SevenNet-l3i5 (machine-learned potential) predicts that B2 RbCl (ε = +3.6% along [110], all other strain components zero) has a lowest optical phonon frequency at Γ (imaginary shown as negative) of 63.07 1/cm.
LDA gives Co2FeSi (Fm-3m, #225) a mean atomic volume of 10.4 Å³/atom.
r2SCAN predicts that ZnHgMg2O4 (P4mm, #99) (remark: without LO-TO splitting) has a highest phonon wavenumber at q = 0 (without LO–TO splitting) of 582 1/cm.
PET-OMat-S (machine-learned potential) predicts that WCr7 (P2/m) has a Hill-averaged shear modulus G_H of 119.0 GPa, a Hill Young's modulus E_H of 300.5 GPa, a ν (Hill average) of 0.263, a longitudinal sound speed in the polycrystalline material of 6.320 km s⁻¹, a transverse acoustic velocity v_T in polycrystalline form of 3.583 km s⁻¹ and a Debye temperature derived from elastic moduli of 514.2 K.
LDA predicts that Sn6CuAg5 (P-3m1, #164) ((0001)-plane biaxial strain: -1.5%) (remark: doubtful) has a strain-induced change in total energy of 5.152 meV/atom.
CHGNet 0.3.0 (machine-learned potential) gives ZrSrO3 (Cmcm, #63) ((001)-plane biaxial strain: -1.5%) a strain-induced change in total energy of 4.639 meV/atom and an average of the two in-plane principal stresses (tension taken as positive) of -3.440 GPa.
PET-OMAD-S+D3(BJ) (machine-learned potential) predicts that 2H-WSe2 (pressure: 6 GPa) (remark: without LO-TO splitting) has a highest phonon wavenumber at q = 0 (without LO–TO splitting) of 325 1/cm. Experimentally, WSe2 (P63/mmc) at ambient pressure has a highest zone-centre phonon of 310 cm⁻¹ (resonant Raman scattering).
PET-MAD-S 1.6 (machine-learned potential) gives MoC2 (P6_222, #180) a mean atomic volume of 8.9 Å³/atom.
CHGNet 0.3.0 (machine-learned potential) gives Ga5P3As2 (R3m, #160) ([0001] axis strained uniaxially by -1%) a mean atomic volume of 21.8 Å³/atom.
PET-MAD-S 1.6 (machine-learned potential) gives Ti3ZrGe4Si4 (C2, #5) a lowest optical phonon frequency at Γ (imaginary shown as negative) of 97.88 1/cm.
HSE06 predicts that alpha-GeTe (R3m) (-2.4% biaxial strain in the (10-10) plane, other dimensions held) (remark: doubtful: the step to a band edge, which was taken from another method's bands, may not hold here) has a theoretical band gap of 0.21 eV. Experimentally, unstrained GeTe (R3m) has an optical gap of 0.8 eV (crystalline, approximate absorption edge, probably Burstein-shifted above the true gap).
PBEsol gives AlAuNi2Sb2 (R3m, #160) ((0001)-plane biaxial strain: -1.2%) an out-of-plane strain ε_⊥ for the (0001) orientation of 1.507 %.
MACE-MPA-0 (machine-learned potential) gives VAu4O4 (I-42m, #121) ([001] axis strained uniaxially by +2%) a strain-induced change in total energy of 1.183 meV/atom and an applied uniaxial stress (σ > 0 for tension) of 1.185 GPa.
PBE gives LuKSTe (R3m, #160) (at the lattice parameters of KLaSTe) a theoretical minimum direct band gap of 1.991 eV.
PET-OMAD-S (machine-learned potential) gives Al2InP3 (Imm2, #44) a bulk modulus B of 76 GPa.
PBE+D3(BJ) predicts that Mo3WS4Se4 (P3m1, #156) ((0001)-plane biaxial strain: +1.2%) has a mean atomic volume of 18.9 Å³/atom.
GW (G₀W₀@PBE) gives tetragonal TiBaO3 ((110)-plane biaxial strain: +3%) a theoretical minimum direct band gap of 3.701 eV. Measurements on unstrained TiBaO3 (tetragonal, P4mm) find a smallest direct gap of 3.13 eV (single crystal, 298 K, from k^2 extrapolation, optical absorption edge).
LDA gives Ni2SrAs2 (I4/mmm, #139) a N(E) within ~0.2 eV of E_F of 0.642 states/eV per atom.
PBE predicts that NiKPS4 (P4_2/mnm, #136) ((001)-plane biaxial strain: +1%) (remark: doubtful) has a directionally averaged hole effective mass (harmonic mean) of 4.544 mₑ.
GFN1-xTB (tight binding) predicts that Sn2Ge5Si (R3m, #160) ((0001)-plane biaxial strain: -1%) has a strain-induced change in total energy of 1.577 meV/atom and an average of the two in-plane principal stresses (tension taken as positive) of -0.895 GPa.
LDA gives In6AlP7 (I-4m2) (+1.5% biaxial strain in the (001) plane) a theoretical band gap of 0.82 eV.
HSE06@PBE predicts that MoW3S2Se6 (P3m1, #156) (ε_biax = +1.6% in the (0001) plane, all other strains zero) has a theoretical band gap of 0.81 eV.
PBEsol predicts that WMo5C6 (Amm2) has a d_max from Mo to its first coordination shell of 2.190 Å.
PBEsol predicts that ZrTiCa2O6 (P4/mcc, #124) has a theoretical band gap of 2.83 eV.